## Hf-Zr compound Hf5Zr in P-6m2, (11-20) face, 9.5 Å thick film
vdW-DF-cx results
work function: 2.72 eV

## magnesium bismuth titanium sulfide (MgBi2TiS6) in R3, Cd_Bi center (site 2 of 2), 1 of 6 replaced
DFT (PBEsol) results
substitution energy: 0.51 eV

## Ge9Si5 in Cm, P_Si center (site 2 of 5), 1 of 15 replaced
DFT-LDA results
remark: doubtful: it includes the strain energy of another functional's geometry
substitution energy: 0.62 eV

## ZrSn2S3Se3 in Cm
r²SCAN+D3(BJ) results
hole mass (harmonic mean over directions): 0.433 m_e

## Co-Ag-Cu compound Co2AgCu4 in C2/m, (100) face, 15.8 Å thick film
r2SCAN meta-GGA results
work function: 4.55 eV

## tin germanide (SnGe7) in Amm2, Va_Ge[0] center (site 3 of 5), calculated in a cell of 32 atoms
r2SCAN meta-GGA results
mean outward shift of the defect site's first shell of neighbours: -0.599 Å
largest shift of a host atom: 2.185 Å

## SnSi3Ge4 in P-43m, Mg_Sn center, 1 of 4 replaced
r2SCAN meta-GGA results
remark: doubtful: the moment doesn't fit the electron count, so bands are partly filled on this k-mesh
net spin moment of the cell: 0.889 μB
largest spin moment on one atom: 0.037 μB

## hafnium vanadium germanide (HfVGe) in I4/mmm, (001) face, 21.6 Å thick film
DFT-LDA results
work function: 3.48 eV

## hafnium germanide (Hf2Ge) in I4/mcm, O_i[0] center, calculated in a cell of 24 atoms
DFT (PBEsol) results
largest shift of a host atom: 0.100 Å

## aluminum oxide (Al2O3) in R3m, (11-20) face, 9.1 Å thick film
HSE06@PBE results
calculated smallest direct gap: 5.229 eV
measured: bulk Al2O3 (α, R-3c): band gap = 8.8 eV (300 K)

## AuSbTe2 in R3m
DFT (PBE) results
density of states within about 0.2 eV of the Fermi level: 0.598 states/eV per atom
mean Fermi velocity: 8.058 10⁵ m/s

## Hf-Ti compound HfTi2 in C2/m, (110) face, 8.6 Å thick film
DFT-LDA results
work function: 3.67 eV

## AgMnPO4 in P-1
DFT (PBE) results
largest spin moment on one atom: 4.499 μB

## yttrium aluminum gallium nitride (Y2Al3GaN6) in P1
r²SCAN+rVV10 results
remark: doubtful: it includes the strain energy of another functional's geometry
energy of formation: -1.58 eV per atom

## gallium aluminum antimonide (GaAl3Sb4) in R3m, (11-20) face, 10.9 Å thick film
r²SCAN+D3(BJ) results
ionization potential: 4.97 eV

## WMoSe3Te in P3m1
r²SCAN+rVV10 results
lattice constant a: 3.366 Å
lattice constant c: 13.39 Å

## W2Se3S in Cm, two-dimensional crystal, 1-layer-thick film
r2SCAN meta-GGA results
calculated band gap: 1.81 eV

## InGaSb2 in Cm, Pb substituting for Ga (6-fold site), 1 in 8
r2SCAN meta-GGA results
substitution energy: -0.02 eV

## double perovskite Ba2MgWO6 in Fm-3m
DFT (PBE) results
bulk modulus: 122 GPa
measured: bulk modulus = 137 GPa (powder, high-pressure equation of state)

## rutile HfO2, (001) face, 6.4 Å thick film
DFT (PBE) results
ionization potential: 6.41 eV

## AuCu3-type ScPd3
DFT (PBEsol) results
lattice constant a: 3.945 Å
measured: a = 3.982 Å (diffraction)

## rhombohedral Sb2Se3 in R-3m
PBE+D3(BJ) results
volume: 26.2 Å³ per atom
measured: Sb2Se3 (Pnma): volume = 27.09 Å³/atom (diffraction)

## hafnium zirconium oxide (HfZrO4) in Pc
PBE0@PBE results
calculated band gap: 6.46 eV

## Pt-Ag-Cu-In compound PtAgCuIn in Pmmm, Au_Pt center, 25% Au doping
revPBE results
density of states within about 0.4 eV of the Fermi level: 0.361 states/eV per atom